Simulation summary

HSE run on Ba3Al2MoO9 (P-3m1) finished: calculated band gap = 3.0 eV
HSE run on BaIrRh (Imma) finished: calculated band gap = 0.0 eV
HSE run on MoGe (Pm-3m), on the lattice of MoSi finished: calculated band gap = 0.0 eV
GGA-PBEsol run on CaScZnGa (F-43m) finished: calculated band gap = 0.0 eV
HSE run on ordered PbZnS1.5Te0.5 (R3m) finished: calculated band gap = 0.6 eV
BLYP run on ordered Sc0.5Al0.5N (Pmmn), ε_[100] = +1.5%, uniaxial finished: calculated band gap = 1.1 eV
HSE run on PbHg2ZnS4 (I-42m), on the lattice of CdHg2ZnS4 finished: calculated band gap = 1.4 eV
HSE run on NbZn2 (P6/mmm) finished: calculated band gap = 0.0 eV
DD-r2SCANH run on MgYScHfO6 (R3), -1.2% (0001) biaxial strain finished: calculated band gap = 7.6 eV
HSE03+SOC run on LaPdGe (P6_3/mmc) finished: calculated band gap = 0.0 eV
EV93 run on RbCa2O6At (R-3) finished: calculated band gap = 1.6 eV
r2SCAN+D3(BJ) run on ordered Mg0.25Cd0.5Hg0.25Te (P3m1) finished: calculated band gap = 0.8 eV
HSE run on LuScSe2 (R-3m) finished: calculated band gap = 0.0 eV
AM05 run on Nb2SiSb3 (P-4m2) finished: calculated band gap = 0.0 eV
HSE run on K2LiSb (F-43m) finished: calculated band gap = 1.7 eV
HSE run on SrCaYAgSe4 (P2/m) finished: calculated band gap = 1.8 eV
r²SCAN run on TaGe2 (P6222), at 10 GPa finished: calculated band gap = 0.0 eV; vs expt.: TaGe2 (C40, P6222) at ambient pressure: band gap = 0 eV (a metal, no gap)
HSE run on TiPd5P (P4/mmm) finished: calculated band gap = 0.0 eV
PBEsol+DMFT run on PdAs2 (palladium diarsenide) (C2/c) finished: calculated band gap = 0.5 eV
HSE run on chalcopyrite copper aluminum sulfide finished: calculated band gap = 3.1 eV; vs expt.: band gap = 3.49 eV (300 K, optical)
HSE06+D3(BJ) run on Se2S (C2), +2.4% biaxial strain in the (010) plane finished: calculated band gap = 1.8 eV
HISS+SOC run on tetragonal CsN3 (I4/mcm) finished: calculated band gap = 6.0 eV
GGA-PBEsol run on rock-salt silver(I) chloride (Fm-3m), ε_[111] = +0.8%, uniaxial finished: calculated band gap = 0.7 eV; vs expt.: unstrained AgCl (Fm-3m): band gap = 3.2 eV (indirect)
HSE run on KPdS6Br (P312) finished: calculated band gap = 0.0 eV